Q: What does DFT-PBE give for Al substituting for Si in diamond cubic Si (Fd-3m) (6.25% Al)?
A: The theoretical largest Eg near the Fermi energy is 0.374 eV and the theoretical HOMO-LUMO energy gap ΔEHL is 0.000 eV.
Measurements on undoped Si (adamantine, Fd-3m) find a band gap of 1.12 eV (300 K).

Q: What does r²SCAN+D3(BJ) give for a (10-11)-oriented surface of hexagonal Ag2Th (P6/mmm, no. 191) (10.3 Å film)?
A: The E_surf is 1.43 J/m2.

Q: What does PBE+D3 give for a (11-20)-oriented surface of rhombohedral ZnSiPAs (R3m, no. 160) (3.9 Å film) (remark: doubtful: it includes the strain energy of another functional's geometry)?
A: The E_surf is 0.58 J/m2.

Task: estimate the SevenNet-l3i5 (machine-learned potential) result for orthorhombic HfK4CS6 (Imm2, no. 44).
Answer: E_form -0.98 eV/atom

Q: What does DFT-PBE give for orthorhombic NiPtV (Imm2, no. 44)?
A: The lattice parameter along the a axis is 2.689 Å, the lattice constant b is 3.657 Å, the c-axis lattice parameter is 8.026 Å, the density is 12.82 g/cc, the average nearest-neighbour interatomic distance is 2.606 Å and the shortest interatomic distance d_min is 2.594 Å.

Q: What does DFT-PBE give for the (100) surface of Al5PAs4 (Imm2) (8.0 Å film)?
A: The EA is 4.18 eV.

Q: What does DFT (LDA) give for orthorhombic CsI3 (Pnma, no. 62)?
A: The theoretical direct gap Eg,dir is 1.815 eV.
In experiments on it, the band gap is 1.79 eV (single crystal).

Q: What does rSCAN give for a (11-20)-oriented surface of 2H-AlP (11.7 Å film)?
A: The ionization potential is 6.10 eV.

Q: What does DFT-PBE give for a neutral silicon-site vacancy in cubic Si3Ge5 (P-43m, no. 215) (32-atom cell, Ge-rich)?
A: The energy of formation is 2.64 eV.

Task: estimate the HSE06@PBE result for the (11-20) surface of Al3P2As (P3m1) (7.8 Å film).
Answer: EA 4.10 eV

Task: estimate the PET-MAD-S 1.6 (machine-learned potential) result for triclinic Os4Cs2O11N (P1, no. 1) (far pair) (remark: doubtful).
Answer: E_int of the pair (< 0 for attraction) 0.022 eV

Q: What does DFT (r2SCAN) give for a neutral Zr interstitial in HfZrO4 (P-4m2) (24-atom cell, from the pure elements) (remark: doubtful: it includes the strain energy of another functional's geometry)?
A: The energy of formation is 4.21 eV.

Task: estimate the DFT-PBEsol result for a (100)-oriented surface of tetragonal VTiO4 (I-4m2, no. 119) (3.7 Å film).
Answer: DOS within ~0.2 eV of EF 0.555 states/eV per atom, spin polarization around the Fermi energy 68.68 % and max. atomic spin moment ms 0.497 Bohr magnetons

Q: What does DFT-PBEsol give for trigonal AlInN2 (P3m1, no. 156) (under +1.6% of biaxial strain in the (0001) plane (on the ordered crystal's own axes))?
A: The lattice parameter along the a axis is 3.360 Å and the c-axis lattice parameter is 5.397 Å.

Q: What does rSCAN give for Fe substituting for Ni in Ni2TlS2 (I4/mmm) (1 in 10)?
A: The DOS within ~0.4 eV of EF is 0.818 states/eV per atom, the spin polarization around the Fermi energy is 10.49 %, the net spin magnetization integrated over the cell is 0.891 Bohr magnetons and the max. atomic spin moment ms is 2.765 Bohr magnetons.

Task: estimate the DFT-PBEsol result for a neutral oxygen-site vacancy (next to 2 Nb and 1 Zr) in monoclinic Nb2ZrHfO8 (Pm, no. 6) (24-atom cell).
Answer: mean outward NN displacement Δr around the defect -0.057 Å and largest displacement magnitude among host-lattice atoms 0.202 Å

Task: estimate the DFT-PBEsol result for C40 NbSi2 (P6222).
Answer: lattice parameter along the a axis 4.769 Å, c-axis lattice parameter 6.568 Å, density 5.741 g/cc, average nearest-neighbour interatomic distance 2.571 Å and shortest interatomic distance d_min 2.555 Å
In the lab, it shows a = 4.819, c = 6.592 Å (hexagonal) and a density of 5.7 g/cm³ (hexagonal, 298 K).

Q: What does MACE-MPA-0 (machine-learned potential) give for the (100) surface of Mg3Zn2O5 (C2/m) (4.3 Å film)?
A: The E_surf is 2.22 J/m2.

Task: estimate the DFT-PBE result for a neutral Na vacancy in rock-salt NaBr (Fm-3m) (32-atom cell).
Answer: theoretical largest Eg near the Fermi energy 4.141 eV and theoretical HOMO-LUMO energy gap ΔEHL 0.000 eV
When undoped NaBr (NaCl structure, Fm-3m) is measured, the band gap is 7.5 eV.

Task: estimate the PET-OMAD-S (machine-learned potential) result for a (11-20)-oriented surface of alpha-CTa2 (6.2 Å film).
Answer: E_surf 3.64 J/m2

Q: What does DFT-PBEsol give for triclinic Li4C2S5O (P1, no. 1)?
A: The theoretical E_gap is 1.69 eV.

Task: estimate the HSEsol result for a lead-on-aluminum substitution (site 3 of 4) in kyanite (Al2SiO5) (P-1, no. 2) (1 in 8) (remark: doubtful: a missing or small moment may come from starting with too little spin, or none).
Answer: theoretical largest Eg near the Fermi energy 3.909 eV, theoretical HOMO-LUMO energy gap ΔEHL 0.000 eV, net spin magnetization integrated over the cell 0.000 Bohr magnetons and max. atomic spin moment ms 0.000 Bohr magnetons
Measurements on undoped Al2SiO5 (kyanite, P-1) find a band gap of 9.4 eV (300 K, normal-incidence specular reflectance).

Task: estimate the DFT-PBE result for In5GaAl2P6As2 (Cm).
Answer: average distance from Ga to its 4 nearest neighbors 2.432 Å and average distance from In to its 4 nearest neighbors 2.576 Å

Task: estimate the revPBE result for the (100) surface of Co3Cu (I4/mmm) (5.2 Å film).
Answer: DOS within ~0.2 eV of EF 1.330 states/eV per atom, spin polarization around the Fermi energy -75.76 % and max. atomic spin moment ms 1.803 Bohr magnetons